DFT results

Compound  Space group  Case  Method  Result  observed
Ca4BiTe2I  I4/mmm, tetragonal  (100) slab, 6.3 Å film  DFT-HSE06  computed minimum direct band gap 2.264 eV  -
intermetallic Ag3Cu4  P1, triclinic  neutral missing Ag atom (next to 5 Ag and 7 Cu), 35-atom cell  WC  mean density of states in a window of roughly ±0.4 eV centred on E_F 0.291 states/eV per atom  -
intermetallic Sc2Co2Zn  -  (100)-cut slab, about 10 Å thick (on the ordered crystal's own axes), with Ni for the outermost Co  DFT-PBEsol  mean density of states in a window of roughly ±0.2 eV centred on E_F 0.831 states/eV per atom  -
intermetallic Zr3TiVAg  I4/mmm, tetragonal  -  SevenNet-0 (machine-learned potential)  K_0 111 GPa  -
BaCd  -  (110) film, about 9 Å thick  optPBE-vdW  computed E_gap 0.00 eV  -
Cd3SeTe2  C222, orthorhombic  -  DFT-r2SCAN  length of lattice vector a 6.423 Å; unit-cell edge length b 19.23 Å; unit-cell parameter c 6.413 Å  -
rubidium magnesium chromium bromide RbMgCrBr6  P312, trigonal  (11-20) slab, 6.6 Å film  DFT-PBEsol  ionization energy 6.24 eV  -
beta′-MoO3  -  Ru replacing Mo (site 2 of 2), 1 in 8  DFT-HSE06  computed largest spacing between adjacent energy levels near the Fermi level 1.705 eV; computed ε(lowest unoccupied) − ε(highest occupied) 1.705 eV; net spin magnetization integrated over the cell 2 μB; maximum atom-resolved spin moment 0.838 μB  undoped MoO3 (orthorhombic alpha-MoO3, Pnma): band gap 3.2 eV
intermetallic ZrPtNi4  F-43m, cubic  -  DFT-HSE06  volume per atom 12.6 Å³/atom  -
Fr3K2AgSbP  R3m, rhombohedral  -  PET-MAD-S 1.6 (machine-learned potential)  max. Γ phonon freq. (computed cell) 290.2 cm^-1; ΔH_mix relative to Fr3K2AgSb2 (R-3m) and Fr3K2AgP2 (R-3m) -0.107 meV per atom  -
calcium palladium nickel arsenide Ca2PdNiAs4  Pm, monoclinic  -  PBEsol+DMFT  largest lasting magnetic moment of any d shell in the paramagnetic regime 0.071 μB; largest instantaneous d-shell magnetic moment 1.000 μB; QP mass enhancement 1.107  -
PtBr2I2  P-1  neutral I vacancy (site 1 of 2), 30-atom cell  r2SCAN+D3(BJ)  average displacement of first-nearest-neighbor atoms away from the defect site 0.053 Å; displacement d_max of the most displaced host atom 0.174 Å  -
Mg2Cd2SeTe3  Pm  -  BLYP+D3  hole effective mass (harmonic mean over directions) 0.379 m_e  -
zinc titanium niobium oxide ZnTiNb2O8  P2, monoclinic  neutral missing O atom (site 3 of 4), 24-atom cell, from the pure elements  MACE-MPA-0 (machine-learned potential)  energy of formation 5.20 eV  -
copper tin bromide Cu2SnBr6  R-3, rhombohedral  two-dimensional structure, 4 layers  rVV10  E_vac − E_F 6.03 eV  -
Si2CGe  C2, monoclinic  (100) slab, 12.0 Å film  DFT (LDA)  ionization energy 5.04 eV  -